Within r²SCAN, monoclinic CaAcBC₂ in P2₁/m, monoclinic is found to have a calculated band gap of 0.54 eV.
Within r²SCAN, trigonal Ba₃Ti₃O₆(BO₃)₂ in P31m, trigonal is found to have a calculated Kane energy of the transition across the least direct gap of 0.39 eV.
Within r²SCAN, Hf2SnC in R-3m is found to have a net moment of 0.00 μB/atom.
Within r2SCAN+rVV10, trigonal PdTiS₂ in P3m1, trigonal is found to have a volume of 17.4 Å³/atom.
trigonal CdIn₂Se₄ (cadmium indium selenide) in P3m1, trigonal was studied in HSE06+D3, where its volume equals 26.8 Å³/atom.
Within HSE06, rhombohedral Li₂Tm₃PS₄ in R3̄m, rhombohedral (remark: 4f levels left out) is found to have a calculated least direct gap of 2.39 eV.
cubic Ba₂LuTaO₆ (barium lutetium tantalate) in Fm3̄m, cubic was studied in r²SCAN, where its static permittivity equals 37.9.
Within r²SCAN, orthorhombic zinc silicon nitride in Pna2₁, orthorhombic is found to have an electronic permittivity by r2SCAN of 4.80.
Within r2SCAN, of the electrons alone, at long wavelengths, CuGaCl4 in P-42c is found to have a birefringence of 0.070 and a refractive index of 1.818.
MoIrSi in Pnma was studied in r²SCAN, where its density equals 12.35 g/cm³, its energy above competing phases equals -35 meV/atom, its cohesive energy equals 6.37 eV/atom and its states at Fermi level equals 0.27 per eV per atom.
Within r2SCAN, of the electrons alone, at long wavelengths, tetragonal Na₂PbSCl₂ in I4/mmm, tetragonal is found to have a refractive index of 2.416 and a birefringence of 0.844.
Within HSE06, cubic PtSbAs in P2₁3, cubic is found to have a calculated least direct gap of 0.78 eV.
orthorhombic LaBi₃S₆ in Pmn2₁, orthorhombic was studied in r2SCAN+rVV10, where its volume equals 25.0 Å³/atom.
Zn(NH3)I in C2/m was studied in HSE06+D3, where its calculated least direct gap equals 3.24 eV, its density equals 3.30 g/cm³ and its energy above competing phases equals 17 meV/atom.
trigonal Rb₂O (rubidium(I) oxide) in P3̄m1, trigonal was studied in rev-vdW-DF2, where its volume equals 29.9 Å³/atom. In experiments on Rb2O (Fm-3m), the volume is 25.52 Å³/atom (diffraction).
Within HSE06, NdInS2 in Fd-3m (remark: 4f levels left out) is found to have a calculated band gap of 1.21 eV.
RbCdBr3 in Pnma was studied in r2SCAN+rVV10, where its lowest optical vibration equals 26 cm⁻¹, its highest vibration at Γ, with the longitudinal shift equals 184 cm⁻¹, its total width of the hyperbolic ranges equals 90 cm⁻¹ and its lowest polar vibration equals 48 cm⁻¹.
BiCuTe2 in P3m1 was studied in GGA-PBE, where its volume equals 30.2 Å³/atom.
Within r²SCAN, hexagonal Hf₃Au₂BeAl₃ in P6̄2m, hexagonal is found to have a density of 10.93 g/cm³, a cohesive energy of 4.99 eV/atom and a states at Fermi level of 0.531 per eV per atom.
Within r²SCAN, cubic Pt₂BeSi in Fm3̄m, cubic is found to have an energy of formation of -0.46 eV/atom.
monoclinic YP₅ (yttrium pentaphosphide) in P2₁/m, monoclinic was studied in an independent-particle absorption spectrum (r2SCAN, shifted to G0W0's gap), where its absorption coefficient at 1064 nm equals 0.00 per μm, its birefringence at 1064 nm equals 0.219, its refractive index at 1064 nm equals 3.45 and its calculated height of the onset of absorption above the band gap equals 0.62 eV.
trigonal PbLaSbO₆ in P312, trigonal was studied in HSE06, where its net moment equals 0.00 μB/atom.
trigonal YZnPS in P3m1, trigonal was studied in r²SCAN, where its energy above competing phases equals 8 meV/atom.
trigonal CsHg₂Cl₅ in P31m, trigonal was studied in r2SCAN, of the electrons alone, at long wavelengths, where its birefringence equals 0.010 and its refractive index equals 1.805.